DFT results

Within DFT (PBEsol), Ti<sub>3</sub>C<sub>2</sub>Si MAX phase is found to have a volume of 11.8 Å³ per atom. In the lab, it shows a volume of 12.06 Å³/atom (diffraction).
NbReSe2Te2 in P-6m2 (at 3 GPa) was studied in PBE+D3(BJ), where its volume equals 21.3 Å³ per atom.
Within PET-MAD-S 1.6 (machine-learned potential), LuGaO<sub>3</sub> in P6<sub>3</sub>/mmc (-2.4% (11-20) biaxial strain) is found to have a volume of 11.6 Å³ per atom.
Within MEAM (force field), L10 FePt is found to have a volume of 13.3 Å³ per atom. Experiment gives it a volume of 13.80 Å³/atom (diffraction).